Simulation summary

compound & symmetry & case & theory & remark & result & expt. \\
\hline
strontium dioxide (SrO2) & No. 139 & - & rev-vdW-DF2 & - & ρ_calc 4.74 g/cm³ & density = 4.78 g/cm³ (tetragonal, 298 K) \\
GdAu3O6 & P-3 & (0001) surface & r2SCAN & - & surface energy γ 0.66 J/m^2 & - \\
CrZrV2O6 & Ibca & - & r2SCAN & - & bulk elastic modulus 192 GPa & - \\
MgMnS2 & Pmn21 & - & r²SCAN+rVV10, with HSE06's ε∞ & - & maximum longitudinal piezoelectric voltage coefficient 96.0 mV m/N; maximum electromechanical coupling coefficient k_t² 0.2 %; maximum thickness-shear electromechanical coupling coefficient k² 0.9 %; highest thin-film figure of merit for energy harvesting (e31,f²/ε) 0.6 GPa & - \\
rocksalt lead(II) telluride & No. 225 & start: r²SCAN & GW (G₀W₀@r²SCAN) & - & computed band gap Eg 1.28 eV & band gap = 0.19 eV (rock salt, 4 K, earlier experiment) \\
Mn3NiN4(211) surface & No. 221 & - & r2SCAN & - & work function φ 5.02 eV & - \\
B1 aluminium nitride & - & - & a symmetry test for piezoelectricity & - & highest thin-film figure of merit for energy harvesting (e31,f²/ε) 0.0 GPa; hydrostatic charge constant (dh) 0.0 pC/N; maximum shear-mode piezoelectric charge coefficient 0.0 pC/N; maximum thickness-shear electromechanical coupling coefficient k² 0.0 % & - \\
SnBaTl2Te4 & No. 62 & - & r²SCAN+rVV10 & - & ρ_calc 6.43 g/cm³; E_hull (compound itself excluded from the hull) 79 meV atom⁻¹; cohesive energy 3.24 eV atom⁻¹ & - \\
SnBeCu2Te4(112) surface & No. 82 & - & r²SCAN+rVV10 & may be polar & surface energy γ 0.51 J/m^2 & - \\
Zn2Gd5As3O5(0001) surface & No. 156 & - & r2SCAN & may be polar & surface energy γ 0.59 J/m^2 & - \\
Nb2Hg2O7 pyrochlore & - & - & r2SCAN & - & ρ_calc 8.06 g/cm³; E_hull (compound itself excluded from the hull) -11 meV atom⁻¹; cohesive energy 5.06 eV atom⁻¹ & - \\
magnesium silicon nitride (MgSiN2) & No. 26 & - & r²SCAN, for one domain at 0 K & - & magnitude of the longitudinal piezoelectric coefficient d33 along c 5.8 pC/N & - \\
PtLi2Ge2 & No. 141 & - & r2SCAN & - & computed band gap Eg 0.00 eV & - \\
TiMn2O6 & No. 136 & - & r²SCAN+U & - & max. atomic moment 2.53 μ_B; magnetization 0.00 T; energy of the lowest non-ferromagnetic order relative to the ferromagnetic state -14 meV per magnetic atom & - \\
Ir5Si3 & No. 55 & - & r2SCAN & - & bulk elastic modulus 252 GPa & - \\
Ba3BN3 & No. 63 & - & HSE06 & - & computed minimum direct band gap 1.99 eV & - \\